| Crystal | Space group | Theory | Remark | Result | measured |
|---|---|---|---|---|---|
| lacunar spinel GaV4S8 | F-43m, No. 216 | vdW-DF-cx | - | spin magnetic moment μS on the vanadium atom 0.14 μ_B | GaV4S8 (R3m): ordered moment 0.3 μB (for V, the larger of two sites' moments, at 1.5 K, by neutron diffraction, on a powder) |
| VOCl | Pmmn, No. 59 | PBE+D3 | - | spin magnetic moment μS on the vanadium atom 1.18 μ_B | ordered moment 1.48 μB (orthorhombic, for V, 4 K) |
| hexagonal VSi2 | - | vdW-DF-cx | - | spin magnetic moment μS on the vanadium atom 0.00 μ_B | - |
| D022 VPt3 | - | SCAN | - | spin magnetic moment μS on the vanadium atom 1.27 μ_B; spin magnetic moment μS on the platinum atom 0.10 μ_B | VPt3 (phase not stated): ordered moment 1 μB (for V, 1.7 K, atomically ordered) |
| VCl3 | R-3, No. 148 | AM05 | it relaxed far from the starting structure | spin magnetic moment μS on the vanadium atom 1.72 μ_B | - |
| corundum-type V2O3 | R-3c | HSEsol | - | spin magnetic moment μS on the vanadium atom 1.44 μ_B | ordered moment 1.2 μB (for V) |
| LaVI5O16 | P21/c, No. 14 | HSEsol | - | spin magnetic moment μS on the vanadium atom 0.70 μ_B | - |
| cubic VO | - | PBE+D3 | - | spin magnetic moment μS on the vanadium atom 1.11 μ_B | - |
| Sr2(VO)3(SeO3)5 | Pnma | DFT-HSE06 | - | spin magnetic moment μS on the vanadium atom 0.70 μ_B | - |
| bcc V | - | rVV10 | - | spin magnetic moment μS on the vanadium atom 0.00 μ_B | - |
| A15 V3Sn | Pm-3n, No. 223 | r²SCAN0 | - | spin magnetic moment μS on the vanadium atom 2.15 μ_B | - |
| Magnéli phase V5O9 | P-1, No. 2 | rVV10 | - | spin magnetic moment μS on the vanadium atom 1.22 μ_B | - |
| C15 HfV2 | Fd-3m | r²SCAN+D3 | - | spin magnetic moment μS on the vanadium atom 1.31 μ_B | - |
| A15 V3Ge | Pm-3n, No. 223 | DFT (LDA) | - | spin magnetic moment μS on the vanadium atom 0.00 μ_B | - |
| C15 ZrV2 | Fd-3m, No. 227 | HSEsol | - | spin magnetic moment μS on the vanadium atom 1.69 μ_B | - |
| NaVSi2O6 pyroxene | - | vdW-DF2 | - | spin magnetic moment μS on the vanadium atom 1.48 μ_B | - |
| KV4O10 | Cmcm, No. 63 | HSE06+D3 | - | spin magnetic moment μS on the vanadium atom 0.38 μ_B | - |
| D022 VNi3 | I4/mmm | r²SCAN0 | - | spin magnetic moment μS on the vanadium atom 1.22 μ_B; spin magnetic moment μS on the nickel atom 0.66 μ_B | - |
| V5Ge3 | I4/mcm | DFT (LDA) | - | spin magnetic moment μS on the vanadium atom 0.00 μ_B | - |
| V6O13 | C2/m, No. 12 | DFT-r2SCAN | - | spin magnetic moment μS on the vanadium atom 0.75 μ_B; spin magnetic moment μS on the oxygen atom 0.14 μ_B | - |
| rock salt VN | Fm-3m, No. 225 | r²SCANh | - | spin magnetic moment μS on the vanadium atom 1.30 μ_B | - |
| Ru2VGe | Fm-3m, No. 225 | revPBE+D3 | - | spin magnetic moment μS on the vanadium atom 0.87 μ_B | - |
| Heusler Ni2VSn | - | vdW-DF-cx | - | spin magnetic moment μS on the vanadium atom 0.95 μ_B | - |
| tetragonal V5Si3 | - | vdW-DF2 | - | spin magnetic moment μS on the vanadium atom 0.00 μ_B | - |
| alpha-VIr | Cmmm, No. 65 | optB86b-vdW | - | spin magnetic moment μS on the vanadium atom 0.00 μ_B | - |
| V2CAs | P63/mmc, No. 194 | DFT-HSE06 | - | spin magnetic moment μS on the vanadium atom 0.00 μ_B | - |
| MoPt2-type VPt2 | - | PBE+D3 | - | spin magnetic moment μS on the vanadium atom 0.00 μ_B | - |